Compound; Symmetry; Case; measured; Theory; Remark; Result
CuNiCoTi; P4mm; (110) surface, slab thickness = 4.2 Å; -; EAM (force field); -; surface energy 1.66 J/m²
Al₇P₂As₃Sb₂; R3m; neutral Al interstitial (Alᵢ), relative to the pure elements, supercell of 56 atoms; -; PBEsol; -; formation energy 2.19 eV
VSc₂MgO₆; P1; neutral Ar interstitial (Arᵢ), relative to the pure elements, supercell of 30 atoms; -; PBEsol; -; formation energy 6.17 eV
Ti4CrN5; I4/mmm; -; -; MACE-MPA-0 (machine-learned potential); not the ground state; "shear modulus (Hill average) 138.9 GPa; Young's modulus (Hill average) 349.8 GPa; elastic constant C11 438.4 GPa; elastic constant C12 196.1 GPa; elastic constant C13 109.8 GPa; elastic constant C33 469.1 GPa"
AlCo₂; I4/mcm; -; -; PBEsol; -; net magnetic moment 0.71 μB per atom
CuPdIrTi; F4̄3m; -; -; r²SCAN; -; formation energy -0.53 eV per atom
CrTl₂AgCl₆; C2/m; -; -; PET-OMat-S (machine-learned potential); -; volume 26.0 Å³ per atom
Ir₅MnMg₂B₂; P4/mbm; neutral Ir-on-Mn antisite (Ir_{Mn}), 40-atom host supercell; -; PBEsol; not the ground state; "density of states within about 0.4 eV of the Fermi level 0.411 states/eV per atom; spin polarisation near the Fermi level 33.63 %; net spin moment of the cell 7.593 μB; largest spin moment on one atom 2.922 μB"
W6PtNi; P4/mmm; Li substituting for Ni, 1 in 4; -; PBEsol+DMFT; -; "largest lasting moment of a d shell in the paramagnet 0.083 μB; largest instantaneous moment of a d shell 1.072 μB"
In₄Au₅Ag₃Mg₂Ca₂; Cm; -; -; PET-OMat-S (machine-learned potential); -; bulk modulus 59 GPa
Pd2CuSn; P4/mmm; -; -; rMS-RPBEl; -; density of states within about 0.4 eV of the Fermi level 0.473 states/eV per atom
Ga₃In₂ScN₆; P3m1; -; -; DSH; -; "calculated widest gap near the Fermi level 1.887 eV; calculated gap between filled and empty levels 1.887 eV"
Y5CuTe4; I4/m; -; -; PBEsol; -; volume 27.1 Å³ per atom
Pd₃Pt₅; P4/mmm; (110) surface, slab thickness = 9.8 Å; -; r²SCAN; -; "mean distance to the nearest neighbour 2.730 Å; distance between the film's outermost nuclei 7.938 Å; shortest distance between two atoms 2.682 Å"
CoIr; P6̄m2; -; -; r²SCAN; -; calculated band gap 0.00 eV
PdIrCa₆Sr₂; Fm3̄m; neutral vacant Sr site (Va_{Sr}), relative to the pure elements, supercell of 30 atoms; -; PBEsol; -; formation energy 0.83 eV
SnLiBr₃; R3c; (112̄0) surface, slab thickness = 14.4 Å; -; HISS; -; calculated smallest direct gap 3.854 eV
rhombohedral lanthanum manganite; -; -; LaMnO3 (Pnma): formation enthalpy -1425 kJ/mol (298.15 K, experimental standard enthalpy); r2SCAN+rVV10; doubtful: it includes the strain energy of another functional's geometry; formation energy -3.09 eV per atom
PtK₂Sb₂; Cmcm; (100) surface, slab thickness = 10.3 Å; -; HISS; -; ionization potential 3.44 eV
Ga₃Ta₂Hf₃; P3̄1m; neutral vacant Ga site (Va_{Ga}), 48-atom host supercell; -; HISS; -; density of states within about 0.4 eV of the Fermi level 0.381 states/eV per atom
Bi₂NiF₈; C2/m; -; -; BEEF-vdW; not the ground state; net magnetic moment 0.18 μB per atom
La3Pd3PtGa4; Imm2; -; -; HSE06; -; formation energy -0.98 eV per atom
KRbSe₅; Cm; (010) surface, slab thickness = 16.8 Å; -; r²SCAN; -; surface energy 0.25 J/m²
Cu₂AgO₄; C2/c; Zn incorporated on the Cu sublattice (Zn_{Cu}), on 1 of 8 sublattice sites; -; r2SCAN+SOC; -; density of states within about 0.4 eV of the Fermi level 0.351 states/eV per atom
CdZnSn2As4; I-4; neutral Sn-on-As antisite, 40-atom cell, from the pure elements; -; r2SCAN+D3(BJ); -; formation energy 1.32 eV
Au₂Pd₃Pt; P4/mmm; neutral vacant Au site (Va_{Au}), relative to the pure elements, supercell of 24 atoms; -; HSE06; doubtful: it includes the strain energy of another functional's geometry; formation energy 1.36 eV
Ca3Ni2Ga3; C2/m; (010) surface, 10.2 Å film; -; PBEsol; -; calculated band gap 0.00 eV
ScAgSn; P63mc; (10-10) surface, 11.8 Å film; -; HSE06; -; density of states within about 0.2 eV of the Fermi level 0.283 states/eV per atom
Ga₄RuFe₃In₄; Imm2; -; -; r²SCAN; -; calculated band gap 0.00 eV
Bi₂Na₂K₃Rb; P3m1; neutral vacant K site (Va_{K}) (next to 4 Bi, 3 K, 3 Na and 1 Rb), relative to the pure elements, supercell of 32 atoms; -; PBEsol; -; formation energy 1.19 eV
NiYF₅; C2/c; (110) surface, slab thickness = 10.1 Å; -; r2SCAN+rVV10; not the ground state; electron affinity 5.17 eV
GaAlIn₆Ba; P4mm; -; -; HSE06; -; formation energy -0.15 eV per atom